First-principles data

Task: estimate the HSE06@PBE result for rhombohedral gallium aluminum oxide Ga3AlO6 (space group R3, rhombohedral) (+1% isotropic strain within the (0001) plane).
Answer: calculated band gap 4.48 eV
As measured, Al0.5Ga1.5O3 (alloy, monoclinic beta, C2/m) has a band gap of 5.15 eV (film, XPS energy loss onset).

Q: What does r²SCAN give for monoclinic niobium zirconium titanium nitride Nb2ZrTi2N5 (space group Cm, monoclinic)?
A: The calculated band gap is 0.00 eV.

Q: What does r2SCAN+rVV10 give for hexagonal WMoN2I2 (space group P-6m2, hexagonal) (at 5 GPa)?
A: The calculated band gap is 0.00 eV.

Task: estimate the DFT-LDA result for orthorhombic hafnium tungsten molybdenum oxide Hf2WMoO8 (space group Cmmm, orthorhombic).
Answer: calculated band gap 0.00 eV

Task: estimate the GGA-PBEsol result for tetragonal Tl2FBr (space group P4/mmm, tetragonal).
Answer: calculated band gap 1.16 eV

Task: estimate the PBE0@PBE result for a sheet of diarsenic tritelluride.
Answer: calculated band gap 1.54 eV

Task: estimate the r²SCAN result for trigonal magnesium germanium nitride (space group P3m1, trigonal) (+2% isotropic strain within the (0001) plane).
Answer: calculated band gap 0.39 eV
Measurements on MgGeN2 (Pna21) find a band gap of 4.28 eV (film, optical transmittance).

Q: What does GW (G₀W₀@PBE) give for trigonal scandium indium nitride ScInN2 (space group P3m1, trigonal) (same cell size and shape as ScGaN2)?
A: The calculated band gap is 2.81 eV.

Task: estimate the GGA-PBE result for tetragonal Ti-Nb-Mo-Co compound TiNb2MoCo8 (space group P-4m2, tetragonal) (+2% biaxial strain parallel to (100), zero out-of-plane strain).
Answer: calculated band gap 0.00 eV

Q: What does GW (G₀W₀@PBE) give for rhombohedral Ga2TeSe (space group R3m, rhombohedral)?
A: The calculated band gap is 1.12 eV.
Experimentally, GaTe0.5Se0.5 (alloy, monoclinic, C2/m) has a band gap of 1.8 eV (nanostructure, photoluminescence).

Q: What does HSE06@PBE give for orthorhombic Zr2O3Se (space group Pmm2, orthorhombic)?
A: The calculated band gap is 2.55 eV.

Task: estimate the HSE06@PBE result for SeS2 (space group C2) (at 1 GPa).
Answer: calculated band gap 1.93 eV

Q: What does PBE+D3(BJ) give for NiPS3 (space group C2/m) (+3% uniaxial strain along [100], other dimensions held) (remark: not the ground state)?
A: The calculated band gap is 0.00 eV.
When unstrained NiPS3 (monoclinic, C2/m) is measured, the band gap is 1.6 eV (approximate).

Q: What does r²SCAN give for hexagonal Ti2P4Se (space group P-6m2, hexagonal)?
A: The calculated band gap is 0.00 eV.

Task: estimate the GLLB-SC result for B2NP (space group Cm) (+1.5% biaxial strain in the (001) plane).
Answer: calculated band gap 1.66 eV

Q: What does HSE06@PBE give for w-boron nitride (+1% isotropic strain within the (11-20) plane)?
A: The calculated band gap is 6.53 eV.
Experiment gives unstrained BN (phase not stated) a band gap of 6.4 eV (300 K, indirect).

Task: estimate the HSE06@PBE result for anti-K2NiF4-type Ba4As2O (+2.4% isotropic strain within the (100) plane).
Answer: calculated band gap 1.25 eV

Q: What does GGA-PBEsol give for a sheet of tungsten molybdenum sulfide WMoS4 (same cell size and shape as WMoSe4)?
A: The calculated band gap is 0.83 eV.

Q: What does GW (G₀W₀@PBE) give for rhombohedral Al2AsSb (space group R3m, rhombohedral)?
A: The calculated band gap is 1.38 eV.

Task: estimate the DFT-LDA result for PdPtNi2 (space group P2/m).
Answer: calculated band gap 0.00 eV

Task: estimate the r2SCAN+D4 result for rhombohedral InGaSeTe (space group R3m, rhombohedral).
Answer: calculated band gap 0.39 eV

Task: estimate the rev-vdW-DF2 result for monoclinic Au4N3Br2Cl (space group C2, monoclinic) (uniaxially strained by +3% along [100], zero transverse strain).
Answer: calculated band gap 0.00 eV

Task: estimate the r²SCAN result for tetragonal Ruddlesden-Popper Sr3Hf2O7 (+0.8% isotropic strain within the (001) plane).
Answer: calculated band gap 4.19 eV

Q: What does GGA-PBE give for InGa3N4 (space group P-4m2) (+2.4% biaxial strain in the (001) plane)?
A: The calculated band gap is 0.94 eV.
In the lab, InGa3N4 (alloy, P63mc) shows a band gap of 2.55 eV (film, 105 nm, 295 K, optical transmission).